Computed values

Formula  Symmetry  Case  Theory  Remark  Calculated band gap E<sub>g</sub> [eV]  experiment
Mn<sub>3</sub>Fe<sub>3</sub>Pt<sub>2</sub>Ni<sub>2</sub>  P4mm  pressure: 6 GPa  HSE06 hybrid DFT  -  0.00  -
SrPdCu<sub>4</sub>  P-6m2  +1.5% (0001) biaxial strain  HSE12s  -  0.00  -
ZrSO  Pnma  -  HISS  -  3.59  -
CoNi<sub>3</sub>Si<sub>8</sub>  Cmmm  +2.25% biaxial strain in (010), no Poisson relaxation  vdW-DF  -  0.00  -
monoclinic Ag<sub>2</sub>CO<sub>3</sub>  -  -  BEEF-vdW  -  0.61  band gap 2.5 eV (monoclinic)
Mn<sub>2</sub>FeCoC<sub>4</sub>  I-4  -3.6% strain along [001], no Poisson relaxation  HSE06 hybrid DFT  -  0.00  -
Hf<sub>2</sub>TiPd<sub>4</sub>P<sub>4</sub>  Pm  cell parameters taken from Hf<sub>2</sub>TiPd<sub>4</sub>As<sub>4</sub>  OFR2  -  0.00  -
RbLiPtF<sub>6</sub>  P-31m  -  HSEsol+SOC  -  0.15  -
C<sub>5</sub>H<sub>5</sub>Br<sub>5</sub>  P2<sub>1</sub>/c  pressure: 4 GPa  PBEsol0  -  5.37  -
CS14  R-3m  +1.5% biaxial strain in the (0001) plane  r2SCAN+D3(BJ)  -  2.54  -
Ta<sub>4</sub>Os  I4/m  -  HSE06 hybrid DFT  -  0.00  -
tetragonal YC<sub>2</sub>  -  +1% [110] uniaxial strain  HSE06 hybrid DFT  -  0.00  unstrained YC2 (CaC2 type (C11a), body-centred tetragonal, I4/mmm): band gap 0 eV (a metal, no gap)
rock salt CsF  Fm-3m  -  DFT (PBEsol)  -  5.36  band gap 9.9 eV (rocksalt)
CoPt<sub>3</sub>Pd<sub>4</sub>  C2/m  -  r2SCAN meta-GGA  -  0.00  -
TiZr<sub>2</sub>S<sub>2</sub>Se<sub>4</sub>  P3m1  pressure: 0.5 GPa  HSE06 hybrid DFT  -  0.67  -
Ti<sub>3</sub>Mn<sub>5</sub>Co<sub>3</sub>Zn  P3m1  -  PBEsol+DMFT  -  0.00  -
Li<sub>14</sub>MnCuO<sub>9</sub>  P3  +1% (0001) biaxial strain  r2SCAN meta-GGA  doubtful: the run may have ended in a false, metastable or unconverged electronic or spin state  0.00  -
Zn<sub>2</sub>Hg<sub>2</sub>STe<sub>3</sub>  P3m1  -  TM  -  0.00  -
Ni<sub>5</sub>Cu  P-6m2  -  HISS  -  0.00  -
VB  Pnma  on the lattice of MnB  vdW-DF-cx  -  0.00  unstrained VB (Cmcm): band gap 0 eV (metallic, no gap)
C3H5NTe2  P-1  on the lattice of C3H5NSe2  HSE06+D3(BJ)  -  2.18  -
SrCuSF  P4/nmm  -3.6% [001] uniaxial strain  M08-SO  -  5.47  unstrained SrCuSF (P4/nmm): band gap 3.1 eV
V<sub>3</sub>Ag  Pm-3m  pressure: 5 GPa  r2SCAN+rVV10  -  0.00  -
HfZrVN2  Cm  -  DFT (PBEsol)  -  0.00  -